1. cubic CsSnBr3 in Pm-3m: GW (G₀W₀@PBE) calculated minimum direct band gap 1.095 eV
2. Al₃In₅P₇As in #8, -3% (001) biaxial strain: vdW-DF-C09 calculated minimum direct band gap 1.359 eV
3. SiGe in #156: hybrid DFT (HSE06) calculated minimum direct band gap 1.584 eV
4. tetragonal ZrOS in P4/nmm, +1% biaxial strain in the (001) plane: GW (G₀W₀@PBE) calculated minimum direct band gap 1.879 eV
5. α-cristobalite-like CO₂, +1.5% axial strain along [001] at fixed cross-section: DFT (PBE) calculated minimum direct band gap 6.665 eV
6. GeSn₃O₄, 2D sheet: DFT (PBEsol) calculated minimum direct band gap 2.764 eV
7. Ca3P2 in P-3m1, +2% uniaxial strain along [11-20]: DFT (LDA) calculated minimum direct band gap 1.299 eV
8. GeSi5N8 in Pm, -1.2% biaxial strain in the (100) plane: PBE0 calculated minimum direct band gap 6.698 eV
9. rutile MgF₂, -3.6% (001) biaxial strain: DFT (PBEsol) calculated minimum direct band gap 7.149 eV [experiment: unstrained MgF2 (P42/mnm): optical gap = 11.8 eV (single crystal, approximate one-photon absorption edge)]
10. Al2AsSb in P-4m2: DFT (PBEsol) calculated minimum direct band gap 0.654 eV
11. SnGe₂Si₃N₈ in #5: WC calculated minimum direct band gap 2.482 eV
12. Pt₂SnSSe₅, 2D sheet, +0.5% in-plane uniaxial strain perpendicular to the shortest lattice vector: DFT (PBE) calculated minimum direct band gap 1.257 eV
13. trigonal Mg₃As₂: DFT (PBE) calculated minimum direct band gap 0.852 eV [experiment: Mg3As2 (cubic, Ia-3): band gap = 2.6 eV]
14. SnCs₂Br₃I₃ in #42, -1.2% (100) biaxial strain: HSE06@PBE calculated minimum direct band gap 1.333 eV [experiment: unstrained SnCs2Br3I3 (cubic, Fm-3m): band gap = 1.43 eV]
15. CdZnTe2 in R3m, -1% biaxial strain in the (0001) plane: HSE06@PBE calculated minimum direct band gap 1.348 eV
16. ZnHgSTe in #156, -0.75% (0001) biaxial strain: hybrid DFT (HSE06) calculated minimum direct band gap 0.574 eV
17. SnHfO₄ in #65, under uniaxial strain of +0.5% in the [001] direction: PBE0@PBE calculated minimum direct band gap 4.622 eV
18. antifluorite K₂O in #225: DFT (PBEsol) calculated minimum direct band gap 2.382 eV
19. BiAuCl₄ in #65, under 6 GPa: revPBE+D3(BJ) calculated minimum direct band gap 1.043 eV
20. Sb₅Al₃P₄As₄ in #1: hybrid DFT (HSE06) (remark: doubtful: the step to a band edge, which was taken from another method's bands, may not hold here) calculated minimum direct band gap 0.506 eV
21. SnC in #186: HSE06@PBE calculated minimum direct band gap 1.694 eV
22. ZnSiN₂ in #166: GW (G₀W₀@PBE) calculated minimum direct band gap 4.038 eV
23. ZnN4H8Br2 in C2/m, +2% biaxial strain in the (001) plane: HSE06@PBE calculated minimum direct band gap 5.736 eV
24. CaZnF4 in P4/mmm: DFT (LDA) calculated minimum direct band gap 4.558 eV
25. vacancy-ordered double perovskite PtCs₂Cl₆, +1.5% (001) biaxial strain, out-of-plane dimension fixed: HSE06@PBE calculated minimum direct band gap 3.448 eV [experiment: unstrained PtCs2Cl6 (Fm-3m): optical gap = 2.16 eV (powder)]
26. WSSe in P-3m1, -2% biaxial strain in the (0001) plane: HSE06@PBE calculated minimum direct band gap 2.022 eV [experiment: WSSe (alloy, P63/mmc): optical gap = 1.77 eV (1 layer, micro-photoluminescence peak)]
27. S in P3121: hybrid DFT (HSE06) calculated minimum direct band gap 3.132 eV
28. AlN in F-43m: GW (G₀W₀@PBE) calculated minimum direct band gap 5.770 eV [experiment: AlN (F-43m): smallest direct gap = 5.93 eV (film, spectroscopic ellipsometry)]
29. TiHfO₄ in #18, [100], [010] shear strain component = +1.5%: hybrid DFT (HSE06) calculated minimum direct band gap 4.297 eV
30. LiAgCO3 in Pm: DFT (PBE) calculated minimum direct band gap 2.535 eV
31. zincite (ZnO): HSE06+D3(BJ)-ATM calculated minimum direct band gap 2.534 eV [experiment: band gap = 3.2 eV (300 K)]
32. Si in #12, -0.8% (001) biaxial strain: r2SCANh calculated minimum direct band gap 1.256 eV [experiment: unstrained Si (phase not stated): smallest direct gap = 3.4 eV (4.2 K, at the Γ point)]